Crystal  Space group  System  Theory  Remark  Result  experiment
LaPtGe₃ (100)  P2/m  8.5 Å film  hybrid DFT (HSE06)  -  calculated bandgap energy 0.00 eV  -
MnZrS₃  P2₁/m  -  DFT (LDA)  doubtful: it includes the strain energy of another functional's geometry  formation enthalpy -1.26 eV atom⁻¹  -
Zr4NbZn5  P4/mmm  (110) surface, 7.1 Å film  optB88-vdW  -  E_vac − E_F 4.29 eV  -
Mg₄Pd₂Ag₃ (101̄0)  P3̄m1  15.6 Å film  DFT-PBEsol  -  E_vac − E_F 4.11 eV  -
LiMnAsO₅  P1̄  neutral antisite As on the Mn sublattice (As_Mn) (site 1 of 2), 32-atom cell  mBEEF  -  cell spin magnetic moment 4.006 μB; highest spin moment of any atom 3.225 μB  -
tetragonal scheelite BiVO₄  -  -  DFT (r2SCAN)  -  average volume per atom 12.7 Å^3/atom  BiVO4 (Pbcn): volume = 13.51 Å³/atom (diffraction)
C11b Cr₂Al  I4/mmm  In at the Al position (In_Al), 1 in 9  DFT (r2SCAN)  doubtful: the average over energy may be far from the value at the Fermi level itself, and can even change the other way  mean density of states in a window of roughly ±0.4 eV centred on E_F 0.722 states/eV per atom  -
V4Cr5  C2/m  -  vdW-DF2  -  mean density of states in a window of roughly ±0.4 eV centred on E_F 0.895 states/eV per atom  -
Nb₂AlC MAX phase  -  La at the Nb position (La_Nb), 1 in 16  PET-OMat-S (machine-learned potential)  -  substitution energy E_sub 2.59 eV  -
Mn₂SiGe  P2₁  -  PBEsol+DMFT  -  largest local d moment surviving at long times in the paramagnet 0.860 μB; highest instantaneous on-site magnetic moment of the d electrons 2.067 μB; mass enhancement m*/m 2.042  -
CdZn₇S₆Se₂  Cm  As at the S position (As_S) (site 1 of 6), 1 in 12  DFT (r2SCAN)  -  cell parameter a 26.57 Å; unit-cell edge length b 3.907 Å; c-axis lattice parameter 6.737 Å; average nearest-neighbor distance at the 4-coordinate dopant site 2.444 Å; volume change per atom 0.718 %  -
Cu₂GaBS₄  Ama2  -  PET-MAD-S 1.6 (machine-learned potential)  -  average volume per atom 16.4 Å^3/atom  -
Ta5Mo4Pt  P4/mmm  -  PET-MAD-S 1.6 (machine-learned potential)  -  formation enthalpy -0.32 eV atom⁻¹  -
ZrZnInAl  Pmmm  Pb substituting for In, 1 in 8  BEEF-vdW  -  mean density of states in a window of roughly ±0.4 eV centred on E_F 0.299 states/eV per atom  -
TaTiMn₄Al₂  P4/mmm  -  PBEsol+DMFT  -  largest local d moment surviving at long times in the paramagnet 1.114 μB; highest instantaneous on-site magnetic moment of the d electrons 2.189 μB; mass enhancement m*/m 2.313  -
YC₂  C2/m  neutral missing C atom (v_C) (next to 1 C), 24-atom cell  r²SCAN+rVV10  -  mean density of states in a window of roughly ±0.4 eV centred on E_F 0.166 states/eV per atom  -
Hf₄NbN₄ (001)  I4/m  9.1 Å film  DFT-PBEsol  -  mean density of states in a window of roughly ±0.2 eV centred on E_F 0.363 states/eV per atom  -
Y₃Sc₂InN₆ (010)  Cmmm  14.2 Å film  hybrid DFT (HSE06)  -  calculated bandgap energy 1.36 eV  -
stannite Cu₂MnSnSe₄  I4̄2m  Pb at the Sn position (Pb_Sn), 1 in 4  DFT-PBEsol  -  mean density of states in a window of roughly ±0.4 eV centred on E_F 0.298 states/eV per atom; spin polarization P close to the Fermi level 28.42 %; cell spin magnetic moment 17.68 μB; highest spin moment of any atom 3.938 μB  -
TaCo3  I4/mmm  (100) surface, 3.6 Å film  hybrid DFT (HSE06)  -  net magnetization 1.03 μB per atom  -
HfZr2CN2  I4/mmm  -  DFT-PBEsol  -  elastic stiffness coefficient c33 553.5 GPa; elastic stiffness coefficient c44 155.4 GPa; polycrystalline Poisson's ratio ν (Hill average) 0.220; v_L (polycrystal) 7.369 km s⁻¹; polycrystalline transverse sound velocity 4.413 km s⁻¹; Debye temperature (elastic) 635.7 K  -
In₂NSb  Pmc2₁  -  DFT-PBEsol  -  mean density of states in a window of roughly ±0.4 eV centred on E_F 0.272 states/eV per atom; arithmetic mean of the Voigt and Reuss shear moduli 19.97 GPa; polycrystalline Young's modulus (Hill) 54.73 GPa; polycrystalline Poisson's ratio ν (Hill average) 0.370; v_L (polycrystal) 3.871 km s⁻¹; polycrystalline transverse sound velocity 1.758 km s⁻¹  -
Sc₇TaPt₂Pd₄Zn₂  Cm  middle pair  DFT-PBEsol  doubtful: the cells may differ in a second way, such as a distortion that only some of them made, so their differences needn't come from the stated change  defect–defect interaction energy (negative if attractive) -0.309 eV  -
K2Li2SnTe4  Fmm2  -  DFT-PBEsol  -  electron band mass 0.41 m_0  -
Rb₂YScSe₄  P2/m  Hf at the Sc position (Hf_Sc), 1 in 4  DFT (r2SCAN)  -  cell parameter a 7.122 Å; unit-cell edge length b 4.106 Å; c-axis lattice parameter 8.281 Å; average nearest-neighbor distance at the 6-coordinate dopant site 2.730 Å; volume change per atom -0.594 %  -
Mg₂LaPd₂ (100)  I4/mmm  6.2 Å film  hybrid DFT (HSE06)  -  calculated bandgap energy 0.00 eV  -
Sc₂InN₃ (001)  Cmcm  4.5 Å film  DFT (LDA)  -  E_vac − E_CBM 2.99 eV  -
La2BiO2  I4/mmm  Nb substituting for La, 25% Nb  PBEsol+DMFT  -  largest local d moment surviving at long times in the paramagnet 0.388 μB; highest instantaneous on-site magnetic moment of the d electrons 1.552 μB  -
Cr₂Te₂BrI  Pmm2  nanosheet, 2 layers  r²SCAN+rVV10  -  mean density of states in a window of roughly ±0.2 eV centred on E_F 0.203 states/eV per atom; spin polarization P close to the Fermi level 68.55 %; highest spin moment of any atom 3.337 μB  -
Ca₃Ga₄Al₂  C2/m  neutral missing Ca atom (v_Ca) (12-fold site), 27-atom cell  hybrid DFT (HSE06)  -  mean density of states in a window of roughly ±0.4 eV centred on E_F 0.298 states/eV per atom  -
φ-Mn₃Al₁₀  -  Si at the Al position (Si_Al) (13-fold site), 1 in 20  DFT (r2SCAN)  -  cell parameter a 7.491 Å; c-axis lattice parameter 7.816 Å; average nearest-neighbor distance at the 13-coordinate dopant site 2.806 Å; volume change per atom -0.503 %  -
Mg2SeTe  Cm  Cu substituting for Mg (site 4 of 4), 1 in 16  DD-RSH-CAM  -  calculated highest occupied to lowest unoccupied eigenvalue gap 3.343 eV; cell spin magnetic moment 1 μB; highest spin moment of any atom 0.860 μB  -